formula & space group & functional & remark & result & experimental value \\
\hline
1T-ZrS2 & P-3m1 & r2SCAN-L & without LO-TO splitting & highest-frequency Γ mode without LO–TO splitting 324 cm^-1 & highest zone-centre phonon 332.7 cm⁻¹ (1T trigonal (phase I), powder, Raman scattering) \\
V$_2$GeC MAX phase & - & r²SCAN & - & c$_{33}$ 299 GPa; c$_{66}$ 84.2 GPa & - \\
MnCoNiLi$_3$O$_6$ & C2 & rev-vdW-DF2 & - & spin magnetic moment μ$_S$ on the nickel atom 1.42 μ_B; spin magnetic moment μ$_S$ on the manganese atom 2.41 μ_B & - \\
NiGd & Cmcm & BLYP & - & cell parameter a 3.841 angstrom; cell parameter along the b axis 10.546 angstrom; lattice parameter c 4.260 angstrom & a = 3.764, b = 10.329, c = 4.242 Å (diffraction, on the paper's own axes) \\
Cr2GeC MAX phase & P63/mmc & vdW-DF3-opt2 & - & atomic volume 11.1 Å³/atom & - \\
TbIG (Fe$_5$Tb$_3$O$_{12}$) & - & optB86b-vdW & 4f moments left out & spin magnetic moment μ$_S$ on the iron atom 3.51 μ_B & - \\
bismuthinite (Bi$_2$S$_3$) & Pnma & optB88-vdW, Reuss's bound, as under hydrostatic pressure & - & bulk modulus 33 GPa & bulk modulus 36.6 GPa (pressure-volume equation of state) \\
barringerite (Fe$_2$P) & - & HSE06+D3 & - & formation energy from the elements -0.32 eV atom⁻¹ & formation enthalpy -160.3 kJ/mol (298 K, relative to white phosphorus) \\
V2CAs & P63/mmc & vdW-DF2 & - & atomic volume 12.8 Å³/atom & - \\
AlSb & F$\bar{4}$3m & r2SCAN+D4 & - & calculated smallest direct gap 2.12 eV & smallest direct gap 2.3 eV (zincblende, 0 K, at zone centre) \\
double perovskite TaAlCa$_2$O$_6$ & - & HSE & of the electrons alone, at long wavelengths & refractive index n 1.95; birefringence magnitude 0.0119 & - \\
rhombohedral TiF$_3$ & - & vdW-DF3-opt2 & - & atomic volume 15.0 Å³/atom & volume 14.53 Å³/atom (diffraction) \\
CrF$_3$ & R$\bar{3}$c & vdW-DF-cx & - & atomic volume 11.5 Å³/atom & - \\
Re$_2$C & P6$_3$/mmc & RPBE & - & bulk modulus 389 GPa & bulk modulus 405 GPa (powder XRD under compression) \\
Magnéli phase V$_4$O$_7$ & - & HSE & - & calculated smallest direct gap 2.16 eV & band gap 0.15 eV \\
Sb$_2$O$_3$ & Fd$\bar{3}$m & r²SCAN & - & cell parameter a 11.296 angstrom & a = 11.1 Å (senarmontite (cubic)) \\